formula, symmetry, system, theory, remark, result, expt.
tetragonal Cd6 Cu1 In1 O8, #111, "Na-on-Cd substitution (NaCd) (site 3 of 3), 1 in 12", DFT-PBEsol, -, density of states within about 0.4 eV of the Fermi energy 0.292 states/eV per atom; electron spin polarization in an energy window around EF -49.03 %; total spin moment ms of the cell 1.34 μ_B; maximum site-projected spin moment 0.432 μ_B, -
Hf2Zr2NbS10, P3m1, "neutral S vacancy (site 8 of 10), 45-atom cell", rVV10, -, density of states within about 0.4 eV of the Fermi energy 0.400 states/eV per atom, -
orthorhombic Al1 Ga1 Mg1 Pt2, #42, -, DFT-r2SCAN, -, atomic volume 17 A^3/atom, -
orthorhombic Al1 As1 Ga1 N1(110) slab, #17, 10.7 Å film, DFT-PBEsol, -, density of states within about 0.2 eV of the Fermi energy 0.153 states/eV per atom, -
monoclinic Ge1 In1 N3 Zn1, #4, "Si-on-Ge substitution (SiGe), 1 in 6", DFT-r2SCAN, -, a-axis length 5.707 Å; cell length b 5.293 Å; lattice parameter c 5.713 Å; average distance from the dopant site to its 4 nearest neighbors 1.767 Å; lattice volume change on a per-atom basis -1.106 %, -
monoclinic Cl2 Co1 S2(001) slab, #12, 20.9 Å film, DFT (LDA), -, work function Φ 5.7 eV, -
orthorhombic Au1 Ga2 In1 La1(100) slab, #44, 8.7 Å film, DFT (LDA), doubtful: it includes the strain energy of another functional's geometry, specific surface energy 1.2 J/m2, -
monoclinic Cu2SiS3, -, "In-on-Si substitution (InSi), 1 in 6", optB88-vdW, -, calculated maximum bandgap in the neighbourhood of the Fermi energy 1.126 eV; calculated E_LUMO − E_HOMO 0.000 eV, undoped Cu2SiS3 (Cc): band gap = 2.56 eV (powder)
rhombohedral Ba1 Cu2 Si1, #166, -, DFT-r2SCAN, -, density of states within about 0.4 eV of the Fermi energy 0.405 states/eV per atom, -
Ti3Ru, Fm-3m, "Ta substituting for Ti (next to 4 Ru and 4 Ti), 1 in 24", DFT-r2SCAN, -, substitutional energy 0.3 eV, -
tetragonal Cs1 F1 I1(110) slab, #139, 12.3 Å film, HSE12, -, calculated minimum direct band gap 3.661 eV, -
monoclinic Cs1 Ga1 Se2, #15, -, sX-LDA, -, calculated maximum bandgap in the neighbourhood of the Fermi energy 2.846 eV; calculated E_LUMO − E_HOMO 2.846 eV, -
rhombohedral Co3 Cu1(11-20) slab, #166, 6.1 Å film, r2SCAN+rVV10, -, density of states within about 0.2 eV of the Fermi energy 0.683 states/eV per atom; electron spin polarization in an energy window around EF -61.81 %; maximum site-projected spin moment 2.098 μ_B, -
rhombohedral C3 Hf4 Mo1 N2, #166, -, DFT (LDA), -, density of states within about 0.4 eV of the Fermi energy 0.257 states/eV per atom, -
orthorhombic B2 Ni1 W2, #71, "Al-on-B substitution (AlB), 1 in 14", DFT-HSE06, doubtful: it includes the strain energy of another functional's geometry, substitutional energy 2.5 eV, -
germanium telluride, -, "neutral Te vacancy defect (VTe) in a sheet, 36-atom cell", DFT-r2SCAN, -, thickness between the outermost atoms 4.894 Å; average displacement of first-nearest-neighbor atoms away from the defect site 0.051 Å; largest host-atom relaxation distance 0.142 Å, -
tetragonal Bi4 Cd1 K4 Sr3, #121, -, DFT-PBEsol, -, bulk modulus 15 GPa, -
monoclinic Pd5 Sn1(100) slab, #12, 16.5 Å film, DFT-r2SCAN, -, mean nearest-neighbour (NN) spacing 2.736 Å; film thickness t from the outermost nuclear positions 15.04 Å; shortest nearest-neighbor distance 2.690 Å, -
hexagonal C1 Ga1 Nb1 Ti1, #186, "neutral Ga self-interstitial (Ga_i), 32-atom cell, from the pure elements", PET-OMat-S (machine-learned potential), -, ΔEf 1.2 eV, -
orthorhombic Mo1 P1 Rh1(010) slab, #62, 5.8 Å film, r2SCAN+rVV10, -, specific surface energy 2.7 J/m2, -
Mn2Fe2Co3Ni9, Pmm2, -, DFT (LDA), doubtful: it includes the strain energy of another functional's geometry, heat of formation 0.0 eV/atom, -
tetragonal S4 Ti5, #87, -, DFT-r2SCAN, -, atomic volume 16 A^3/atom, -
tetragonal Hg2 Ir1 Mo2 Ni3, #107, -, DFT-PBEsol, -, bulk modulus 198 GPa, -
orthorhombic Ca1 O5 V2, #59, -, DFT-HSE06, not the ground state, calculated maximum bandgap in the neighbourhood of the Fermi energy 3.122 eV; calculated E_LUMO − E_HOMO 3.122 eV; maximum site-projected spin moment 1.008 μ_B, -